DFT results

* H2Zn2SiO5 [Imm2]: DFT (PBEsol) enthalpy of formation -1.79 eV atom⁻¹ [experiment: formation enthalpy -2.003 eV/atom (298.15 K, melt solution calorimetry)]
* hexagonal LaIr$_3$Si$_2$ [P6/mmm, hexagonal]: PET-MAD-S 1.6 (machine-learned potential) enthalpy of formation -1.02 eV atom⁻¹
* rhombohedral TaWSi$_2$ [R$\bar{3}$m, rhombohedral]: PET-OMAD-S (machine-learned potential) (remark: doubtful: it relaxed to a cell whose proportions differ from the given one's by over 8%) enthalpy of formation 0.21 eV atom⁻¹
* rhombohedral Ge$_2$SiC [R3m, rhombohedral]: DFT (r2SCAN) (remark: doubtful: it includes the strain energy of another functional's geometry) enthalpy of formation 0.43 eV atom⁻¹
* hexagonal ordered Pd$_2$Ge$_{0.5}$Si$_{0.5}$ [P$\bar{6}$m2, hexagonal]: SevenNet-0 (machine-learned potential) enthalpy of formation -0.51 eV atom⁻¹
* monoclinic ordered Sn$_{0.25}$Ge$_{0.25}$Si$_{0.5}$O$_2$ [Pm, monoclinic]: SevenNet-l3i5 (machine-learned potential) enthalpy of formation -2.02 eV atom⁻¹
* trigonal SnZrS$_2$Se$_2$ [P3m1, trigonal]: PBE+D3(BJ) enthalpy of formation -0.77 eV atom⁻¹
* monoclinic ordered YTa$_{0.5}$Nb$_{0.5}$O$_4$ [C2, monoclinic]: PW91 enthalpy of formation -3.43 eV atom⁻¹
* hexagonal Ru$_2$P [P$\bar{6}$2m, hexagonal]: SevenNet-l3i5 (machine-learned potential) enthalpy of formation -0.42 eV atom⁻¹
* rhombohedral Zr$_4$NbN$_5$ [R$\bar{3}$m, rhombohedral]: SCAN (remark: doubtful: it includes the strain energy of another functional's geometry) enthalpy of formation -1.81 eV atom⁻¹
* rhombohedral CSi$_9$ [R3m, rhombohedral]: r²SCAN+rVV10 (remark: doubtful: it includes the strain energy of another functional's geometry) enthalpy of formation 0.19 eV atom⁻¹
* orthorhombic ordered InP$_{0.25}$As$_{0.5}$Sb$_{0.25}$ [Pmm2, orthorhombic]: PBE+D3 (remark: doubtful: it includes the strain energy of another functional's geometry) enthalpy of formation -0.17 eV atom⁻¹
* trigonal ordered Ga$_{0.5}$Al$_{0.5}$As [P3m1, trigonal], ordered P3m1 structure with 17% unlike-atom pairs: DFT (PBE) enthalpy of formation -0.41 eV atom⁻¹
* cubic EuCu$_4$P$_{12}$ [Im$\bar{3}$, cubic]: PBE+U enthalpy of formation -0.13 eV atom⁻¹
* CsCl-type LiAu [Pm$\bar{3}$m, cubic]: DFT (PBE) enthalpy of formation -0.55 eV atom⁻¹
* orthorhombic CoPdGeSi [Pmm2, orthorhombic]: MS2 (remark: doubtful: it includes the strain energy of another functional's geometry) enthalpy of formation -0.24 eV atom⁻¹
* orthorhombic TiNb$_3$Ni$_{12}$ [Pmm2, orthorhombic]: DFT (PBE) enthalpy of formation -0.33 eV atom⁻¹
* monoclinic La$_2$LuYO$_6$ [Pm, monoclinic]: MACE-MPA-0 (machine-learned potential) enthalpy of formation -3.63 eV atom⁻¹
* trigonal ordered MgS$_{0.125}$Se$_{0.5}$Te$_{0.375}$ [P3m1, trigonal]: PET-OMat-S (machine-learned potential) enthalpy of formation -1.11 eV atom⁻¹
* orthorhombic Mn$_3$CoNi$_2$P$_3$ [Amm2, orthorhombic]: DFT (PBE) enthalpy of formation -0.57 eV atom⁻¹
* monoclinic ordered CaSiS$_{1.5}$Te$_{1.5}$ [C2/m, monoclinic]: rev-vdW-DF2 enthalpy of formation -0.83 eV atom⁻¹
* Cd4MgS3Te2 [I4mm]: MACE-MPA-0 (machine-learned potential) enthalpy of formation -0.54 eV atom⁻¹
* MoSeTe [P-3m1]: DFT (PBE) (remark: doubtful: it includes the strain energy of another functional's geometry) enthalpy of formation -0.41 eV atom⁻¹
* rhombohedral Be$_3$HgS$_2$Te$_2$ [R3m, rhombohedral]: DFT (r2SCAN) enthalpy of formation -0.50 eV atom⁻¹